{"formula": "Ba2Sr3Pd", "sg": "Immm", "xc": "r2SCAN+SOC", "calculated E_gap [eV]": 0.0}
{"formula": "MgCdGa4O8", "sg": "F-43m", "case": "constrained to the MgCdIn4O8 lattice", "xc": "HSE", "calculated E_gap [eV]": 2.7}
{"formula": "Hf2NiAl", "sg": "Pmm2", "xc": "SCAN+rVV10", "calculated E_gap [eV]": 0.0}
{"formula": "AlB2N3", "sg": "Imm2", "case": "+2% biaxial strain in (010), no Poisson relaxation", "xc": "HSE", "calculated E_gap [eV]": 4.6}
{"formula": "W2Se3Te", "sg": "P3m1", "case": "ε_biax = +3% in the (0001) plane", "xc": "evGW0@r2SCAN", "calculated E_gap [eV]": 0.8}
{"formula": "Mg3ZnO4", "sg": "Cmmm", "case": "ε_biax = +1.2% in the (001) plane", "xc": "SCAN0", "calculated E_gap [eV]": 6.3}
{"formula": "BaAuCu", "sg": "P-6m2", "xc": "HSE", "calculated E_gap [eV]": 0.0}
{"formula": "In4PNSb2", "sg": "Amm2", "xc": "HISS", "calculated E_gap [eV]": 0.0}
{"formula": "Ti2FeCoAl8", "sg": "I4/mmm", "xc": "GGA-PBEsol", "calculated E_gap [eV]": 0.0}
{"formula": "InAlSeS", "sg": "P3m1", "xc": "TPSSh", "calculated E_gap [eV]": 2.1}
{"formula": "Zr2PbGeS6Se2", "sg": "Cm", "case": "under 1.5 GPa", "xc": "rVV10", "calculated E_gap [eV]": 0.5}
{"formula": "TiSnO4", "sg": "I-4m2", "case": "+3% biaxial strain in the (001) plane", "xc": "HSE", "calculated E_gap [eV]": 3.7}
{"formula": "Ti2CO", "sg": "P-3m1", "case": "constrained to the Ti2CN lattice", "xc": "PBEsol+DMFT", "calculated E_gap [eV]": 0.0}
{"formula": "MgHg3ZnTe5", "sg": "R3m", "xc": "HISS", "calculated E_gap [eV]": 0.9}
{"formula": "CsIBr6", "sg": "R-3m", "xc": "DFT-LDA", "calculated E_gap [eV]": 0.7}
{"formula": "CsBaBr3", "sg": "I4/mcm", "xc": "HSE", "calculated E_gap [eV]": 5.4}
{"formula": "WCu4Al3", "sg": "I4/mmm", "xc": "HSE", "calculated E_gap [eV]": 0.0}
{"formula": "Na4SiCN4", "sg": "C2/m", "xc": "DFT-LDA", "calculated E_gap [eV]": 0.9}
{"formula": "AgGaSnO4", "sg": "I-4", "case": "constrained to the AgScSnO4 lattice", "xc": "HSE", "calculated E_gap [eV]": 2.4}
{"formula": "Ge4SSeTe2", "sg": "R3m", "xc": "HSE", "calculated E_gap [eV]": 0.6}
{"formula": "TiHfNiAu", "sg": "P4mm", "xc": "HSE", "calculated E_gap [eV]": 0.0}
{"formula": "Mg2SeTe", "sg": "I-42d", "xc": "GGA-PBEsol", "calculated E_gap [eV]": 2.3}
{"formula": "Cs2RbMg3H9", "sg": "R-3m", "case": "ε_[11-20] = -2%, uniaxial", "xc": "SG4", "calculated E_gap [eV]": 2.7}
{"formula": "MoTe2", "sg": "P-6m2", "case": "ε_biax = +2% in the (0001) plane", "experimental value": "unstrained MoTe2 (2H): band gap = 1.0 eV (bulk, approximate value)", "xc": "mBJ", "calculated E_gap [eV]": 0.9}
{"formula": "AuAlS2", "sg": "R-3m", "case": "ε_biax = +2% in the (0001) plane", "xc": "r²SCAN", "calculated E_gap [eV]": 2.1}
{"formula": "AlTe", "sg": "Fm-3m", "xc": "GGA-PBEsol", "calculated E_gap [eV]": 0.0}
{"formula": "Zr2ZnN", "sg": "C2/m", "xc": "HSE", "calculated E_gap [eV]": 0.0}
{"formula": "2H-ScCuO2", "case": "ε_[1-100] = -2%, uniaxial", "experimental value": "unstrained ScCuO2 (phase not stated): optical gap = 3.3 eV", "xc": "r²SCAN", "calculated E_gap [eV]": 2.5}
{"formula": "FrAgS", "sg": "Cmcm", "xc": "HSE", "calculated E_gap [eV]": 2.7}
{"formula": "Cu2ZnGeS2Se2", "sg": "Fmm2", "experimental value": "Cu2ZnGeS2Se2 (alloy, I-4): band gap = 1.69 eV (film, external quantum efficiency edge)", "xc": "r2SCAN+D3(BJ)-ATM", "calculated E_gap [eV]": 0.4}
{"formula": "Mg2SSe", "sg": "P-4m2", "case": "+1.5% biaxial strain in the (100) plane", "xc": "HSE", "calculated E_gap [eV]": 3.7}
{"formula": "3R-MoSe2", "case": "+1.5% axial strain along [1-100] at fixed cross-section", "experimental value": "MoSe2 (3-layer polytype, R3m): optical gap = 1.51 eV (nanostructure, 2 layers, photoluminescence)", "xc": "HSE06+D3", "calculated E_gap [eV]": 1.4}